crystal, space group, case, measured, functional, remark, result
zinc-blende germanium carbide, -, "(110) biaxial strain, ε∥ = -2.25%, ε⊥ = 0", -, PBEsol, -, mean distance to the nearest neighbour 1.939 Å; shortest distance from Ge to its first shell of neighbours 1.939 Å; longest distance from Ge to its first shell of neighbours 1.954 Å
Heusler NiCo2Ge, #225, -, -, WC, -, net moment 0.54 μB per atom
ZrTaSi2, P4/mmm, -, -, r²SCAN+rVV10, -, energy of formation -0.39 eV per atom
monoclinic MnRuP2, #11, "(100) biaxial strain, ε∥ = -4.5%, ε⊥ = 0", -, r2SCAN, -, density of states within about 0.2 eV of the Fermi level 0.287 states/eV per atom
hexagonal ordered Hg0.5Zn0.5S, #186, -, -, TASK, -, hole mass (harmonic mean over directions) 0.415 m_e
LuCo3B2, P6/mmm, -, -, WC, -, density of states within about 0.2 eV of the Fermi level 0.572 states/eV per atom
monoclinic divanadium pentoxide, #10, P = 5 GPa, -, SevenNet-l3i5 (machine-learned potential), -, enthalpy relative to the I4/mmm structure -150.3 meV/atom
cubic W2CoGa, #225, -, -, PBE, -, volume 14.3 Å³ per atom
monoclinic Al6P5As, #8, -, -, PBE, -, volume 21.9 Å³ per atom
rhombohedral ordered Ga0.625Al0.375P0.5As0.5, #160, +2% (10-10) biaxial strain, -, PBEsol, -, mean electron mass 0.08 electron masses
tetragonal Ca2HfRuO6, #123, -, -, PBE, -, computed band gap 0.00 eV
orthorhombic ordered Ta0.25Nb0.75O2, #65, -, -, SevenNet-0 (machine-learned potential), -, shear modulus (Hill average) 64.83 GPa; Young's modulus (Hill average) 176.9 GPa
orthorhombic MnFePtNi5, #25, -, -, r2SCAN, -, density of states within about 0.2 eV of the Fermi level 0.458 states/eV per atom; spin polarisation near the Fermi level -37.11 %; largest spin moment on one atom 3.692 μB
rhombohedral TiVO3, #148, +1% (11-20) biaxial strain, -, WC, -, largest spin moment on one atom 1.832 μB
monoclinic GeSi2Sb4, #11, -, -, PBE, -, computed band gap 0.00 eV
calcite-type AlBO3, R-3c, -, -, HSE06@PBE, -, computed band gap 7.98 eV
trigonal ordered In0.5Ga0.5P, #156, -, "In0.5Ga0.5P (alloy, F-43m): band gap = 1.9 eV (295 K)", GW (G0W0@PBEsol), -, computed band gap 1.35 eV
α-lanthanum metaborate, -, -, "b = 8.172 Å (structure refinement in I2/c, on the paper's own axes), density = 4.2 g/cm³ (single crystal, X-ray density, X-ray diffraction)", PBEsol, -, lattice constant a 9.883 Å; lattice constant b 8.146 Å; lattice constant c 6.457 Å; density 4.260 g/cm³; mean distance to the nearest neighbour 1.482 Å; β of the conventional cell 126.7 °
SnBrI, -, "nanosheet, at the lattice parameters of PbBrI", -, PBE+D3(BJ), -, mean electron mass 0.30 electron masses
tetragonal NiCoRuAl3, #99, -, -, PBEsol, -, volume 12.1 Å³ per atom
NbSSe, -, "nanosheet, ε_biax = -0.75% in plane", -, PBE, doubtful, work function 5.61 eV
hexagonal ordered Ge1.5Si1.5N4, #174, +0.8% (0001) biaxial strain, -, PBEsol, -, volume 11.5 Å³ per atom
monoclinic NbTi3Si3Ge, #6, -, -, PBEsol, -, volume 14.8 Å³ per atom
AlTaP2Cl2, P2/m, -, -, PBEsol, -, mean distance from the Ta site to its 6 nearest neighbours 2.486 Å